First-principles data

Y3Pd2Au3 [P-62m]
functional: r²SCAN
shear elastic modulus: 34 GPa
Young's modulus of elasticity: 91 GPa

Ta4C2N [R-3m, rhombohedral]
functional: r²SCAN
shear elastic modulus: 168 GPa
Young's modulus of elasticity: 423 GPa

Ca2MnSbO6 [P2_1/m, monoclinic]
functional: r2SCAN+U
shear elastic modulus: 81 GPa
Young's modulus of elasticity: 205 GPa

CaNb2Tc3 [P4/mmm, tetragonal]
functional: PBEsol
shear elastic modulus: 66 GPa
Young's modulus of elasticity: 172 GPa

double perovskite La2FeCrO6 [P2_1/c, monoclinic]
functional: r2SCAN+U
shear elastic modulus: 89 GPa
Young's modulus of elasticity: 230 GPa

Sr2Pd4As3 [I-4m2, tetragonal]
functional: r²SCAN
shear elastic modulus: 33 GPa
Young's modulus of elasticity: 87 GPa

KTaWO6 [Ima2, orthorhombic]
functional: r2SCAN+rVV10
shear elastic modulus: 59 GPa
Young's modulus of elasticity: 147 GPa

Zr2PbC [P6_3/mmc, hexagonal]
functional: r²SCAN
shear elastic modulus: 77 GPa
Young's modulus of elasticity: 191 GPa

tetragonal Mo5Si3 [I4/mcm]
functional: r2SCAN+rVV10
shear elastic modulus: 134 GPa
Young's modulus of elasticity: 344 GPa
observed: shear modulus = 126 GPa (single crystal, average of single-crystal elastic constants), Young's modulus = 323 GPa

PbSb2O6-type calcium metaantimonate
functional: r²SCAN
shear elastic modulus: 57 GPa
Young's modulus of elasticity: 147 GPa

Sc2Ir6B [Fm-3m]
functional: r²SCAN
shear elastic modulus: 143 GPa
Young's modulus of elasticity: 363 GPa

Zr3WN6 [Iba2, orthorhombic]
functional: r2SCAN+rVV10
shear elastic modulus: 100 GPa
Young's modulus of elasticity: 251 GPa

MnFe2Cl8 [C2/m]
functional: r2SCAN+U+rVV10
shear elastic modulus: 12 GPa
Young's modulus of elasticity: 30 GPa

hexagonal indium manganite [P6_3cm, hexagonal]
functional: r2SCAN+U
shear elastic modulus: 69 GPa
Young's modulus of elasticity: 184 GPa

In2SiS3 [P-1, triclinic]
functional: r2SCAN+rVV10
shear elastic modulus: 9 GPa
Young's modulus of elasticity: 23 GPa

Ca2ZrN2 [P-3m1]
functional: r2SCAN+rVV10
shear elastic modulus: 36 GPa
Young's modulus of elasticity: 95 GPa